Simulation summary

Crystal  Symmetry  Functional  Remark  Result  experiment
Rb2NpO2F4  C2/m  HSE06 hybrid DFT  -  calculated least direct gap 4.21 eV  -
barium europium titanium oxide (BaEu2Ti2O7)  I4/mmm  r2SCAN meta-GGA  -  calculated least direct gap 0.16 eV  -
Mg(ClO2)2·6H2O  P42/nmc  HSE06 hybrid DFT  -  calculated least direct gap 5.12 eV; calculated band gap with spin-orbit coupling 5.12 eV  -
cubic zinc peroxide  -  HSE06 hybrid DFT  -  calculated least direct gap 4.61 eV; calculated band gap with spin-orbit coupling 4.47 eV  ZnO2 (Pa-3): band gap 4.5 eV (nanostructure, optical measurement)
cobalt vanadium selenide (Co3VSe4)  R3m  HSE06 hybrid DFT  -  calculated least direct gap 1.73 eV  -
sodium neodymium dysprosium selenide (Na3Nd2DySe6)  C2/m  HSE06 hybrid DFT  4f levels left out  calculated least direct gap 2.95 eV  -
thallium nickel sulfide (Tl2Ni3S4)  Fmmm  r2SCAN meta-GGA  -  calculated least direct gap 0.72 eV; calculated band gap with spin-orbit coupling 0.53 eV  -
rubidium dysprosium holmium oxide (Rb3Dy2HoO6)  C2/m  HSE06 hybrid DFT  4f levels left out  calculated least direct gap 5.18 eV  -
C8H19N2O2PS2  P-1  r2SCAN+rVV10  -  calculated least direct gap 4.07 eV  -
Rb2TiI4F2  C2/m  r2SCAN+rVV10  -  calculated least direct gap 1.09 eV; calculated band gap with spin-orbit coupling 0.95 eV  -
Cl2CuI2Tl2  I4/mmm  HSE06 hybrid DFT  -  calculated least direct gap 0.61 eV  -
Ga2Se2Te  I4_1md  HSE06 hybrid DFT  -  calculated least direct gap 2.67 eV; calculated band gap with spin-orbit coupling 2.33 eV; calculated least direct gap with spin-orbit coupling 2.42 eV  -
IO6PdSr  C2  HSE06 hybrid DFT  -  calculated least direct gap 2.50 eV  -
NaAg2TcF8  P2/m  HSE06 hybrid DFT  -  calculated least direct gap 0.89 eV  -
strontium magnesium hydride (Sr2MgH6)  P-3m1  HSE06 hybrid DFT  -  calculated least direct gap 4.15 eV; calculated band gap with spin-orbit coupling 3.72 eV  -
ClIMn  P2_1/m  HSE06 hybrid DFT  -  calculated least direct gap 3.64 eV; calculated band gap with spin-orbit coupling 3.54 eV  -